Simulation summary

LaTaO4 (No. 119) by RPBE -> calculated energy gap 2.41 eV
Cs2KInI6 (Fm-3m), +1.2% biaxial strain in the (001) plane by HSE06@PBE -> calculated energy gap 2.12 eV
W3VS8 (No. 187), ε_biax = -0.75% in the (0001) plane by LDA -> calculated energy gap 0.00 eV
Sn2GeSe6, sheet, +6% biaxial strain in its plane by HSE06@PBE (remark: doubtful: the k-points may have missed a band edge, or a crossing of bands) -> calculated energy gap 1.36 eV
Mg3SeTe2 (No. 44), ε_[100] = +3%, uniaxial by HSE06+D3(BJ) -> calculated energy gap 3.12 eV
SnSi (No. 216), biaxially strained by -4.5% in the (111) plane, cell otherwise fixed by PBE+D3 -> calculated energy gap 0.40 eV
PbCaSn2O6 (No. 123) by PBE -> calculated energy gap 1.20 eV
InAl3O6 (Cm), +2.4% biaxial strain in the (010) plane, other dimensions held by TPSS -> calculated energy gap 3.05 eV
Ga2SeS, sheet by PBEsol+D3(BJ) -> calculated energy gap 1.95 eV
AlB3N4 (No. 115), biaxially strained by +3% in the (110) plane, cell otherwise fixed by PBE0@PBE -> calculated energy gap 5.05 eV
WMoO6 (No. 99) by PBE -> calculated energy gap 0.20 eV
Ga2AlN3 (No. 156) by PBE -> calculated energy gap 2.35 eV; vs measured: Ga2AlN3 (alloy, P63mc): band gap = 4.09 eV (film, photoluminescence peak)
Nb6PtPd (No. 123), same cell size and shape as W6PtPd by RPBE -> calculated energy gap 0.00 eV
NbHf3O8 (C222) by PBEsol -> calculated energy gap 0.00 eV
FeNiO2 (P4/mmm), -2.25% biaxial strain in the (001) plane, other dimensions held by r2SCAN+rVV10 -> calculated energy gap 0.00 eV
CsBaI3 (No. 62), ε_[001] = -1.5%, uniaxial by r2SCAN -> calculated energy gap 4.18 eV
KCs3BrICl2 (No. 123), under +4.5% shear between [001] and [100] by HSE06@PBE -> calculated energy gap 5.12 eV
Li2TaAsO6 (No. 83) by PBE (remark: doubtful) -> calculated energy gap 0.55 eV
RuNiGe2 (No. 31), ε_biax = -2% in the (010) plane by r2SCAN -> calculated energy gap 0.00 eV
CdZn7S8 (No. 156) by HSE06@PBE -> calculated energy gap 2.57 eV
tetragonal perovskite PbTiO3, uniaxial ε_[100] = +2.4%, ε⊥ = 0 by PBEsol -> calculated energy gap 1.71 eV
Fe2CoPd (Pmmm), -1% biaxial strain in the (010) plane by PBEsol -> calculated energy gap 0.00 eV
rhombohedral BaTiO3 by HSEsol -> calculated energy gap 4.04 eV; vs measured: BaTiO3 (tetragonal, P4mm): band gap = 3.2 eV (approximate)
wurtzite ZnTe (P63mc) by LDA -> calculated energy gap 1.37 eV; vs measured: ZnTe (P63mc): band gap = 2.3 eV (nanostructure, micro-photoluminescence of single nanowires at room temperature)